Formula; Symmetry; Case; Method; Remark; Result; experimental value
Nb2VPd12; I4/m; -; SevenNet-0 (machine-learned potential); -; mean atomic volume 15.5 Å^3/atom; -
cubic TiKCs2F6; Fm-3m, No. 225; -; vdW-DF-cx; -; "near-Fermi-level density of states (DOS, window half-width ≈ 0.2 eV) 0.823 states/eV per atom; electron spin polarization in an energy window around EF 100 %; max. atomic spin moment ms 0.886 μB"; -
trigonal GaSrSiH; P3m1, No. 156; -; HSE06 hybrid DFT; without LO-TO splitting; highest-frequency Γ mode without LO–TO splitting 1151 cm^-1; -
Ta2PtSi2; Immm; -; DFT (PBEsol); -; lowest zone-centre optic mode frequency (negative when imaginary) 81.87 cm^-1; -
Cs2Sn2O5; C2/m; -; r2SCAN meta-GGA; -; average distance from the Cs site to its 4 nearest neighbors 3.128 Å; -
tetragonal CoNiCaC2; I-4m2, No. 119; -; HSE06 hybrid DFT; -; formation energy 0.31 eV per atom; -
orthorhombic B4NP2As; Pmm2, No. 25; at 1 GPa; vdW-DF-C09; -; theoretical band-gap energy 0.00 eV; -
tetragonal InCd2CuSe4; I-42m, No. 121; -; HSE06 hybrid DFT; -; formation energy -0.67 eV per atom; -
hexagonal LiAlO2 (lithium metaaluminate); P63/mmc, No. 194; -; HSE06 hybrid DFT; -; mean atomic volume 9.7 Å^3/atom; LiAlO2 (P41212): volume 10.52 Å³/atom (diffraction)
β-uranium disilicide; -; +1% biaxial strain in the (10-10) plane; DFT (PBEsol); without LO-TO splitting; highest-frequency Γ mode without LO–TO splitting 477 cm^-1; -
rhombohedral ZnRu4Mn3; R-3m, No. 166; -; DFT (PBEsol); -; mean atomic volume 12.8 Å^3/atom; -
monoclinic V2PtS6; C2/m, No. 12; -; HSE12s; -; theoretical band-gap energy 0.00 eV; -
tetragonal ZnAgGd2; P4/mmm, No. 123; -1% biaxial strain in the (001) plane; DFT (PBEsol); -; mean atomic volume 22.6 Å^3/atom; -
FeO; P63/mmc; spins parallel; HSE12; doubtful: the run may have ended in a false, metastable or unconverged electronic or spin state; max. atomic spin moment ms 3.751 μB; FeO (Fm-3m): ordered moment 4.03 μB (for Fe, for the composition Fe₀.₉₉O, at 8 K, by neutron diffraction, on a powder)
tetragonal Ga10NiLa2; I4/mmm, No. 139; +1% biaxial strain in the (100) plane; r2SCAN meta-GGA; -; "c 26.34 Å; crystal density 6.932 g cm⁻³; mean distance to the closest neighbouring atom 2.614 Å; minimum first-shell distance around Ni 2.495 Å; longest Ni bond length in the first coordination shell 2.528 Å; strain perpendicular to the (100) plane -1.107 %"; unstrained Ga10NiLa2 (Ce2NiGa10 type, I4/mmm): a = 4.292, c = 26.41 Å
trigonal GaPtCr; P3m1, No. 156; -; MACE-MPA-0 (machine-learned potential); doubtful: the cell is unstable against strain in DFT; "stiffness matrix element C11 207.6 GPa; stiffness matrix element C12 130.6 GPa; stiffness matrix element C13 95.41 GPa; stiffness matrix element C33 272.8 GPa; stiffness matrix element C44 19.25 GPa"; -